{"formula": "zinc-blende CuBr", "xc": "RPBE", "remark": "doubtful: it includes the strain energy of another functional's geometry", "formation energy from the elements [eV per atom]": -0.18, "experiment": "formation enthalpy = -25.1 kcal/mol (sphalerite, 298 K)"}
{"formula": "TlAuP2", "sg": "No. 160", "xc": "PBE+D3", "remark": "doubtful: it includes the strain energy of another functional's geometry", "formation energy from the elements [eV per atom]": 0.25}
{"formula": "HfTa2C3", "sg": "No. 164", "xc": "MACE-MPA-0 (machine-learned potential)", "formation energy from the elements [eV per atom]": -0.82}
{"formula": "ZrSiC2", "sg": "No. 186", "xc": "PET-OMAD-S (machine-learned potential)", "formation energy from the elements [eV per atom]": 0.05}
{"formula": "Si4GeSn3", "sg": "No. 3", "xc": "DFT-LDA", "formation energy from the elements [eV per atom]": 0.12}
{"formula": "MnCoSn2O6", "sg": "No. 146", "xc": "DFT (PBEsol)", "remark": "not the ground state", "formation energy from the elements [eV per atom]": -1.39}
{"formula": "InGaSSe", "sg": "No. 160", "case": "atomically thin sheet, 1 ML", "xc": "PBE+D3(BJ)", "formation energy from the elements [eV per atom]": -0.48}
{"formula": "PbAl2O4", "sg": "Ama2", "xc": "DFT (r2SCAN)", "formation energy from the elements [eV per atom]": -2.72}
{"formula": "Heusler ZrCu2Al", "xc": "DFT-LDA", "remark": "doubtful: it includes the strain energy of another functional's geometry", "formation energy from the elements [eV per atom]": -0.37}
{"formula": "Y2Hf2O7", "sg": "No. 12", "xc": "MACE-MPA-0 (machine-learned potential)", "formation energy from the elements [eV per atom]": -3.67}
{"formula": "MgTe", "sg": "No. 225", "xc": "PBEsol+D3(BJ)", "remark": "doubtful: it includes the strain energy of another functional's geometry", "formation energy from the elements [eV per atom]": -0.82, "experiment": "MgTe (P63mc): formation enthalpy = -208 kJ/mol, or -1.08 eV/atom (powder, tabulated experimental enthalpy)"}
{"formula": "ZrS2", "sg": "No. 194", "xc": "PET-OMat-S (machine-learned potential)", "remark": "doubtful: it includes the strain energy of another functional's geometry", "formation energy from the elements [eV per atom]": -1.35, "experiment": "ZrS2 (P-3m1): formation enthalpy = -138 kcal/mol (298 K)"}